Calculated properties

Te3SeO8 in C2; r2SCAN+D3(BJ)-ATM; electron effective mass m* 1.09 m0
smithsonite (zinc carbonate); PET-MAD-S 1.6 (machine-learned potential); cell volume per atom 9.3 Å³ per atom [experimental value: volume 9.39 Å³/atom (diffraction)]
Al7P2As3Sb2 in R3m; PBEsol+D3(BJ) (remark: doubtful: the gap is so narrow that the bands may be inverted); harmonic average of the effective mass of holes over crystal directions 0.292 m0
InAl3AsBi3 in Amm2; DFT (PBEsol); shear modulus (VRH average) 22.32 GPa; VRH-averaged elastic modulus E 57.58 GPa; Poisson's ratio from the Hill-averaged bulk and shear moduli 0.290; isotropic aggregate VP 3.537 km/s; transverse elastic wave velocity in the polycrystal 1.925 km/s; θD from elastic constants 203.7 K
CdHg2Zn2S5 in R3m; HSE06 hybrid DFT; theoretical E_gap 1.46 eV
TiTaCr4 in F-43m, -2% biaxial strain in the (110) plane; MACE-MPA-0 (machine-learned potential); lowest zone-center optical phonon frequency (negative if imaginary) 125.5 cm⁻¹
Pd2NiGa in P4/mmm; PBEsol+SOC; total magnetic moment per atom 0.13 μ_B/atom
LiAgZnIn in F-43m; r2SCAN+SOC; ΔHf -0.16 eV/atom
hexagonal gadolinia in P-3m1, under +3.38% shear between [1-100] and [0001]; DFT (PBEsol) (remark: without LO-TO splitting); highest phonon wavenumber at q = 0 (without LO–TO splitting) 479 cm⁻¹ [experimental value: unstrained Gd2O3 (Ia-3): highest zone-centre phonon 569 cm⁻¹ (powder, Raman)]
RbMgP in P4/nmm; CAM-B3LYP; theoretical E_gap 4.92 eV
MoCoPt2 in Cmcm; r2SCAN meta-GGA; average nearest-neighbor distance around Pt (CN = 12) 2.729 angstrom
MgC2 (magnesium acetylide) in P6/mmm, fixed MgB2 cell; WC; density of states within about 0.2 eV of the Fermi energy 0.428 states/eV per atom; avg. Fermi velocity vF 7.529 10⁵ m/s